Calculated properties

compound  space group  case  functional  remark  result  experimental value
Ge₂Mg₃N₆Si  P31m  -  DFT (PBEsol)  -  atomic volume 12 Å³/atom  -
ScAlN2  P3m1  O substituting for N (site 2 of 6), 1 in 18  DFT (PBEsol)  -  substitution energy E_sub -2.1 eV  -
ordered Mg₀.₈Zn₀.₂O  R-3m  neutral Zn vacancy, 40 atoms per supercell  DFT-LDA  -  total spin moment ms of the cell 1.992 Bohr magnetons; largest single-site spin moment (m_max) 0.252 Bohr magnetons  -
α-MoSi2  I4/mmm  -  DFT-LDA  -  DOS within ~0.4 eV of EF 0.122 states/eV per atom  -
Si2CGe  P3m1  P substituting for C, 1 in 9  DFT (PBE)  -  substitution energy E_sub -1.2 eV  -
AgIO₄  I-42m  Te atom occupying an I lattice site, (001) biaxial strain ε∥ = -1% (ordered-cell indexing), 12.5% Te  DFT (PBE)  doubtful  calculated largest gap near EF 0.283 eV  undoped AgIO4 (I41/a): band gap = 1.69 eV (direct)
wurtzite indium mononitride  -  neutral N vacancy, indium-rich, 36 atoms/cell  MACE-MPA-0 (machine-learned potential)  -  defect formation energy 1.3 eV  -
Ge₂O₆Sn  C2  Bi atom occupying a Sn lattice site, 1 out of 4  PET-OMat-S (machine-learned potential)  -  substitution energy E_sub 2.2 eV  -
zinc-blende boron monophosphide (110)  -  11.2-Å-thick slab  HSE06 hybrid DFT  -  calculated band gap 1.0 eV  bulk BP (F-43m): band gap = 2.0 eV (298 K)
ferroelectric LiNbO3  R3c  (11-20) surface, 7.7 Å film  PET-OMat-S (machine-learned potential)  -  surface energy per unit area 1.0 J/m2  -
columbium carbide  -  slab cut parallel to the (001) plane, roughly 9 Å in thickness, outermost Nb sites occupied by Hf  PW91  -  E_vac − EF 3.5 eV  -
rhombohedral boron nitride  -  isolated sheet, 4L  PBE0@PBE  -  calculated band gap 6.1 eV  BN (R3m): optical gap = 6.15 eV (film, 1 layer, 4 K, deep-UV reflectance contrast)
SnMoS4  P-6m2  neutral Mo vacancy, under +2.4% of biaxial strain in the (0001) plane, 24-atom cell  rev-vdW-DF2  -  total spin moment ms of the cell 1.919 Bohr magnetons; largest single-site spin moment (m_max) 0.244 Bohr magnetons  -
IrRu₃Se₈  R-3  -  DFT-LDA  doubtful  DOS within ~0.4 eV of EF 0.262 states/eV per atom  -
SSe₅Sn₃  P3m1  -  PBE+D3(BJ)  -  calculated largest gap near EF 0.482 eV; calculated highest occupied to lowest unoccupied eigenvalue gap 0.482 eV  SSe5Sn3 (alloy, P-3m1): optical gap = 1.41 eV (300 K, piezoreflectance)
Ge₂SSe₂Sn₂Te  Pm  -  B3PW91  doubtful: it includes the strain energy of another functional's geometry  ΔE_mix vs. Pm Sn₂Ge₂Se₃Te and Pm Sn₂Ge₂S₃Te 5.608 meV per atom  -
SnGeSi18  Cm  -  BLYP  doubtful: it includes the strain energy of another functional's geometry  ΔE_mix vs. Cm GeSi₉ and Cm SnSi₉ 1.008 meV per atom  -
InN₄Sc₂Y (100)  I-4m2  11.6-Å-thick slab  HSE06 hybrid DFT  -  calculated band gap 2.0 eV  -
ordered W₀.₇₅Mo₀.₂₅N  P3m1  neutral W vacancy (site 3 of 3), 32-atom supercell, referenced to the pure elements  WC  doubtful: it includes the strain energy of another functional's geometry  defect formation energy 2.0 eV  -
hcp yttrium (11-20)  P6₃/mmc  3.6-Å-thick slab  rev-vdW-DF2  doubtful: it includes the strain energy of another functional's geometry  surface energy per unit area 1.2 J/m2  -
ordered CuSe₀.₅Te₀.₅  Pmm2  isolated sheet, 1-layer  r2SCAN+rVV10  doubtful  E_vac − EF 5.3 eV  -
β-trisilicon tetranitride  P6₃/m  neutral N vacancy (site 1 of 2), 28 atoms per supercell  r2SCAN meta-GGA  -  total spin moment ms of the cell 1 Bohr magnetons; largest single-site spin moment (m_max) 0.111 Bohr magnetons  -
AuPtSn₈  C222  -  PET-MAD-S 1.6 (machine-learned potential)  -  atomic volume 25 Å³/atom  -
In4Se3S  C2/m  sheet, 1 layer  HSE06@PBE  doubtful  E_vac − E_VBM 6.5 eV  -
NbAs  I41md  (100) surface, 5.2 Å film  DFT (PBEsol)  -  nearest-neighbor distance averaged over all atoms 2.556 angstrom; slab thickness d between the centres of the outermost atoms 3.677 angstrom; closest atom–atom distance 2.450 angstrom  -
As₂CaCo₂  I4/mmm  Cu atom occupying a Co lattice site, 1 out of 10  r2SCAN meta-GGA  -  substitution energy E_sub 0.4 eV  -
zinc-blende gallium(III) antimonide (110)  -  8.8-Å-thick slab  rev-vdW-DF2  doubtful: it includes the strain energy of another functional's geometry  surface energy per unit area 0.6 J/m2  -
AuPS₄ (100)  I-4  13.1-Å-thick slab  vdW-DF-cx  -  electron affinity 5.3 eV  -
PdPtSi  I-4m2  -  vdW-DF-cx  -  DOS within ~0.2 eV of EF 0.445 states/eV per atom; mean Fermi speed 6.806 10⁵ m/s  -
AuTh  Cmcm  at a (001) biaxial strain of +1.5%  DFT (PBEsol)  -  DOS within ~0.4 eV of EF 1.004 states/eV per atom  -
Ni₂SiTeY₂  R3m  -  DFT-LDA  -  Debye temperature (elastic) 356.1 K  -
LaRbS₂  R-3m  -  HSE06 hybrid DFT  -  calculated band gap 3.5 eV  LaRbS2 (R-3m): band gap = 3.84 eV (doped, band edge in photoluminescence excitation)